Simulation summary

AsOCl (P21/c); HSE06; theoretical smallest direct gap: 4.82 eV
MoS2: monolayer MoS2 with 2 O and 1 H added, and 1 Mo removed, structure e1eba8; our DFT code (PBEsol); energy change from the start: -3.94 eV
Ta5Ga3(0001) surface (P63/mcm, hexagonal); r2SCAN; electron work function: 3.79 eV
TiTa2O7 (I-4m2); HSE06; theoretical smallest direct gap: 3.93 eV
+2%-strained Cu/Rh(111) surface at 10000 Pa and 95 °C; RPBE; energy of the most favorable exchange with the second layer: 0.47 eV; barrier for the reaction of atomic oxygen with atomic hydrogen: 1.19 eV
niobium dioxide bromide (NbO2Br) (Pbcm, orthorhombic); HSE06; theoretical bandgap: 2.64 eV
UCoGa5 (P4/mmm, tetragonal), H at an interstitial site; r2SCAN; binding energy for single-H insertion: -0.37 eV; excess volume of the cell with one added H atom over the pristine cell: 2.7 Å^3; change in total magnetization of the cell upon insertion of one H atom: 0.00 μB
CsRb3Zn2O4 (Cm, monoclinic); r2SCAN; total magnetic moment per atom: 0.00 Bohr magnetons per atom
RhF2 (P21/c); r2SCAN; total magnetic moment per atom: 0.00 Bohr magnetons per atom
2H-TaS2 (P63/mmc); rev-vdW-DF2; total magnetic moment per atom: 0.00 Bohr magnetons per atom
YPt2Pb(10-12) surface (P63/mmc, hexagonal); RPBE; adsorption energy of atomic carbon at the GGA-RPBE level: 3.07 eV; ΔE_ads(CH3) at the RPBE level: 0.72 eV; E_ads(C) − E_ads(CH3) (RPBE): 2.35 eV
Ta5Si3As(100) surface (P-1, triclinic); r2SCAN+rVV10; surface energy γ: 1.47 J/m2
ThPa9 (P4/nmm, tetragonal); r2SCAN; density: 15.24 g/cm^3; signed distance to the hull of all other phases (positive above): 40 meV/atom; energy of cohesion: 6.29 eV/atom; electronic density of states at the Fermi level N(E_F): 2.14 per eV per atom
LaY(10-11) surface (P63/mmc, hexagonal); PBE; surface energy γ: 0.88 J/m2
ZnSnF6 (R-3); r2SCAN; mean atomic volume: 13.3 Å³ per atom; vs experiment: volume = 13.55 Å³/atom (diffraction)
LiNbO3-type zinc metastannate(11-20) surface (R3c, rhombohedral); r2SCAN; VBM depth below vacuum (semi-local functional): 7.77 eV; EA (semi-local DFT): 5.77 eV
Mo3O2S6(0001) surface (P321, trigonal); r2SCAN+D4; ionization potential: 7.31 eV
Pr2ThCo4I (P-6m2); r2SCAN; E_form: -0.38 eV/atom
homoepitaxial Rh(100) film grown at 570 K and 0.05 ML/s; PBE hop and exchange barriers with kinetic Monte Carlo; proportion of atoms entering the seed by place exchange: 0.0 %
Li2PtSi3 (P63/mmc), anion: Si; r2SCAN; reaction energy for hydrolysis to SiH4: -2.46 eV per H₂O
Hg3Te2 (P-3m1), (11-21) surface; r2SCAN (remark: perhaps lowered by a distortion); surface energy γ: 0.12 J/m2
NaLaSiSe4 (P21, monoclinic); HSE06; theoretical smallest direct gap: 3.14 eV
SnO:In ([In] = 10^17.65 cm⁻³, growth temperature 475 °C, anion share 1); VASP (PBEsol with hybrid band edges) (remark: an upper limit); log10 of the compensating charge density in e/cm³: 12
phosphorus-doped ZnTe with a dopant concentration of 10^16.8 cm⁻³, annealed at 400 °C after growth at 750 °C, an anion share of 0.5 and a hydrogen partial pressure of 10^0 bar; VASP (PBEsol with hybrid band edges); log₁₀(p/cm⁻³): 16.83; log10 of the compensating charge density in e/cm³: 12.39; solute supersaturation Δμ: -0.675 eV